Simulation summary

SnHf3O8 (Immm) by r2SCAN → mean atomic volume 12 A^3/atom
BrPPt (P3m1), V(P)⁰, 27-atom cell, from the pure elements by PBE+rVV10L (remark: doubtful: it includes the strain energy of another functional's geometry) → E_form 2.2 eV
PdPtTe₄ (P2₁/c), Arᵢ⁰, 24-atom cell, from the pure elements by PBEsol (remark: doubtful) → E_form 5.0 eV
ScTiB4 (Immm) by PET-OMat-S (machine-learned potential) → θ_D from the mean sound velocity 1158 K [experiment: Sc0.5Ti0.5B2 (alloy, P6/mmm): Debye temperature = 1060 K (calorimetric)]
ClOV (Pmmn) by r2SCAN (remark: doubtful: it includes the strain energy of another functional's geometry) → ΔH_f -2.2 eV/atom [experiment: formation enthalpy = -607 kJ/mol (298.15 K)]
Mn3Sn (P63/mmc), (0001) surface, 4.3 Å film by PBE → E_vac − E_F 4.2 eV
C₄N₄TaV₃Zr₄ (P3m1) by r2SCAN → DOS within ~0.4 eV of E_F 0.426 states/eV per atom, spin polarization near the Fermi level 5.98 %, largest local magnetic moment (spin contribution) 0.650 Bohr magnetons
O₈V₃W (Pmmm) by PBEsol → calculated energy band gap 0.0 eV
MoN (P63/mmc), (11-20) surface, 7.1 Å film by PBEsol → E_vac − E_F 4.3 eV [experiment: MoN (phase not stated): work function = 5.33 eV (capacitor top electrode material)]
Ge₉P₂Si₂₅ (Cm), close pair by AM05 → calculated E_LUMO − E_HOMO 0.162 eV
alpha-SnO (P4/nmm), sheet, 4 layers by r2SCAN+rVV10 → calculated energy band gap 0.4 eV [experiment: SnO (P4/nmm): optical gap = 4.2 eV (nanostructure, 1 layer, electron energy-loss onset)]
Si₇Sn (Cmm2) by PBEsol → calculated E_LUMO − E_HOMO 0.054 eV
Li2AgAl (F-43m), (110) surface, 4.4 Å film by PET-OMat-S (machine-learned potential) → surface energy 0.8 J m⁻²
MoSe₄W (C2/m) by PBE+D3(BJ) → ΔH_f -0.6 eV/atom
CoPd (R3̄m) by PBEsol → DOS within ~0.2 eV of E_F 1.081 states/eV per atom, mean carrier speed at the Fermi energy 3.579 10⁵ m/s, spin polarization near the Fermi level -73.87 %, largest local magnetic moment (spin contribution) 1.970 Bohr magnetons [experiment: CoPd (alloy, Fm-3m): ordered moment = 2 μB (for Co, neutron diffuse scattering)]
Hf₃Pd₂Si₈Zr₃ (Pm), Al(Si) (site 3 of 8), 6.25% Al by r2SCAN → DOS within ~0.4 eV of E_F 0.359 states/eV per atom